Calculated properties

r2SCAN+rVV10 run on IrTeI (#12) finished: ΔHf = -0.2 eV atom⁻¹
HSE06 hybrid DFT run on CsBa2Tl (#225) finished: computed Eg = 0.0 eV
HSE06 hybrid DFT run on Ag2BaGeS4 (#121) finished: mean atomic volume = 24 Å^3/atom; vs expt.: volume = 23.36 Å³/atom (diffraction)
r2SCAN meta-GGA run on NaNi2Se2 (#139) finished: mean atomic volume = 18 Å^3/atom
r2SCAN meta-GGA run on YAuSi (#187) finished: modulus of rigidity (G) = 48 GPa, E = 125 GPa
DFT (PBE) run on Ca2Hf5O12 (P1), no spin finished: ρ_calc = 8.01 g/cm³, E_coh = 7.24 eV atom⁻¹
DFT (PBE) run on RuIr2Zn (#63) finished: maximum atomic magnetic moment μ_max = 0.55 μ_B, saturation magnetisation μ_0M_s = 0.20 T, magnitude of the spin polarization at the Fermi level = 4 %, energy of the lowest non-ferromagnetic order relative to the ferromagnetic state = 6 meV per magnetic atom
r2SCAN meta-GGA run on Si7P3H13 (#146) finished: ΔHf = 0.0 eV atom⁻¹
r2SCAN meta-GGA run on Rh3Sn (Pm-3m) finished: modulus of rigidity (G) = 73 GPa, E = 197 GPa
r2SCAN+rVV10 run on La2Ac3Te3 (#193) finished: ΔHf = -1.3 eV atom⁻¹
HSE06 hybrid DFT run on TlNbF3 (#221) finished: computed Eg = 0.6 eV
r2SCAN+U run on indium manganite (MnInO3) (#146) finished: ΔHf = -1.9 eV atom⁻¹
r2SCAN meta-GGA run on KLi2FeO3 (#63) finished: mean atomic volume = 12 Å^3/atom
r2SCAN meta-GGA run on Ho2NiPt6 (R-3m) (remark: 4f moments left out) finished: magnetic moment = 0.0 μB/atom
r2SCAN meta-GGA run on diamond cubic elemental silicon finished: ρ_calc = 2.31 g/cm³, decomposition energy (negative if stable) = 0 meV per atom, E_coh = 4.67 eV atom⁻¹; vs expt.: density = 2.33 g/cm³ (diamond type), cohesive energy = 4.64 eV per atom (diamond, 0 K)
r2SCAN+rVV10 run on Cs2NaVCl6 (#225) finished: ρ_calc = 3.41 g/cm³, decomposition energy (negative if stable) = -18 meV per atom, E_coh = 3.68 eV atom⁻¹